DFT results

Q: What does r2SCAN meta-GGA give for Nb₆SnPb intermetallic (space group Pm3̄)?
A: The average volume per atom is 18.9 Å³ per atom.

Task: estimate the DFT (PBEsol) result for tantalum niobium carbide (TaNbC₂) (space group P6̄m2).
Answer: average volume per atom 12.9 Å³ per atom

Task: estimate the revTPSS result for LaBi₂O₄Cl (space group P4/mmm).
Answer: average volume per atom 17.7 Å³ per atom

Q: What does SevenNet-0 (machine-learned potential) give for InGaN2 (space group P-4m2) (+2.4% uniaxial strain along [001])?
A: The average volume per atom is 13.9 Å³ per atom.

When unstrained La (Fm-3m) is measured, the volume is 37.13 Å³/atom (diffraction).
Q: What does DFT (PBE) give for fcc La (+1% biaxial strain in the (001) plane)?
A: The average volume per atom is 37.2 Å³ per atom.

Q: What does DFT (PBEsol) give for hafnium titanium carbide (HfTiC) (space group R3m)?
A: The average volume per atom is 14.4 Å³ per atom.

Q: What does DFT (PBEsol) give for scandium indium nitride (Sc₂InN₃) (space group P3̄m1)?
A: The average volume per atom is 11.6 Å³ per atom.

In the lab, Ti (P63/mmc) at ambient pressure shows a volume of 17.66 Å³/atom (diffraction).
Task: estimate the DFT (PBEsol) result for hexagonal close-packed Ti (at 1.5 GPa).
Answer: average volume per atom 16.5 Å³ per atom

In the lab, NiTe (P63/mmc) shows a volume of 18.15 Å³/atom (diffraction).
Task: estimate the DFT (PBE) result for NiAs-type NiTe (space group P63/mmc).
Answer: average volume per atom 18.5 Å³ per atom

Measurements on TaAl3 (I4/mmm) find a volume of 15.75 Å³/atom (293 K, diffraction).
Task: estimate the rev-vdW-DF2 result for D022 TaAl₃.
Answer: average volume per atom 15.8 Å³ per atom

Measurements on CuGaS2 (I-42d) find a volume of 18.72 Å³/atom (diffraction).
Task: estimate the vdW-DF-cx result for CuGaS2 (space group R-3m).
Answer: average volume per atom 19.6 Å³ per atom

As measured, LiF (Fm-3m) has a volume of 8.17 Å³/atom (diffraction).
Q: What does PET-OMAD-S (machine-learned potential) give for lithium fluoride (LiF)?
A: The average volume per atom is 8.0 Å³ per atom.

Q: What does WC give for RbO₃Br (space group R3m) (+0.5% biaxial strain in the (0001) plane)?
A: The average volume per atom is 18.0 Å³ per atom.

Experimentally, ScRh3B (Pm-3m) has a volume of 13.56 Å³/atom (diffraction).
Task: estimate the PET-OMAD-S (machine-learned potential) result for ScRh3B (space group Pm-3m).
Answer: average volume per atom 13.5 Å³ per atom

In the lab, YAl2Si2 (P-3m1) shows a volume of 20.06 Å³/atom (diffraction).
Q: What does PET-OMAD-S (machine-learned potential) give for yttrium aluminum silicide (YAl₂Si₂) (space group P3̄m1)?
A: The average volume per atom is 19.6 Å³ per atom.

Task: estimate the DFT (PBEsol) result for CuAu-ordered Ga₂PAs (space group P4̄m2).
Answer: average volume per atom 21.3 Å³ per atom

Task: estimate the EAM (force field) result for TiTaCu₂ intermetallic (space group P6̄m2).
Answer: average volume per atom 14.7 Å³ per atom

As measured, unstrained BN (F-43m) has a volume of 5.91 Å³/atom (diffraction).
Q: What does WC give for cubic BN (-2% biaxial strain in the (110) plane)?
A: The average volume per atom is 5.7 Å³ per atom.

Q: What does SevenNet-0 (machine-learned potential) give for NbMoCN (space group P3m1)?
A: The average volume per atom is 10.9 Å³ per atom.

Task: estimate the PET-OMAD-S (machine-learned potential) result for NbRu2Ti (space group Fm-3m).
Answer: average volume per atom 14.8 Å³ per atom

Task: estimate the optB86b-vdW result for ThCr2Si2-type BaPd₂As₂ (space group I4/mmm).
Answer: average volume per atom 21.2 Å³ per atom

In the lab, unstrained KNbO3 (P4mm) shows a volume of 12.98 Å³/atom (diffraction).
Q: What does PET-MAD-S 1.6+D3(BJ) (machine-learned potential) give for rhombohedral KNbO₃ (-2.25% biaxial strain in the (0001) plane)?
A: The average volume per atom is 12.5 Å³ per atom.

In experiments on unstrained Pt3In (Pm-3m), the volume is 15.86 Å³/atom (diffraction).
Q: What does DFT-LDA give for L12 Pt₃In (-0.5% biaxial strain in the (001) plane)?
A: The average volume per atom is 15.5 Å³ per atom.

As measured, CsCdBr3 (Pm-3m) has a volume of 30.28 Å³/atom (diffraction).
Q: What does DFT (PBEsol) give for cubic perovskite CsCdBr3 (space group Pm-3m)?
A: The average volume per atom is 33.1 Å³ per atom.

In experiments on unstrained InN (P63mc), the volume is 15.39 Å³/atom (diffraction).
Q: What does PET-MAD-S 1.6 (machine-learned potential) give for indium nitride (InN) (+1.5% biaxial strain in the (0001) plane)?
A: The average volume per atom is 15.8 Å³ per atom.

When ZrN (Fm-3m) is measured, the volume is 11.99 Å³/atom (diffraction).
Task: estimate the PET-OMAD-S (machine-learned potential) result for rock salt ZrN.
Answer: average volume per atom 11.8 Å³ per atom

Task: estimate the DFT (PBEsol) result for MAX-phase Ti₂CGe (at 9 GPa).
Answer: average volume per atom 12.4 Å³ per atom

Q: What does CHGNet 0.3.0+D3(BJ) (machine-learned potential) give for cadmium magnesium nitride (CdMg₂N₂) (space group P3̄m1)?
A: The average volume per atom is 12.5 Å³ per atom.

Task: estimate the DFT (PBEsol) result for PtAgCu2 (space group I-4m2).
Answer: average volume per atom 13.7 Å³ per atom

Task: estimate the rigid-ion Morse (force field) result for SnGeO₄ (space group I4̄m2).
Answer: average volume per atom 11.7 Å³ per atom

Task: estimate the PET-MAD-S 1.6+D3(BJ) (machine-learned potential) result for scandium aluminum nitride (ScAlN₂) (space group P4̄m2) (-2.4% biaxial strain in the (001) plane).
Answer: average volume per atom 12.0 Å³ per atom

As measured, unstrained LuAu (Pm-3m) has a volume of 21.35 Å³/atom (diffraction).
Q: What does r2SCAN meta-GGA give for B2 LuAu (space group Pm3̄m) (+1.5% biaxial strain in the (001) plane)?
A: The average volume per atom is 21.8 Å³ per atom.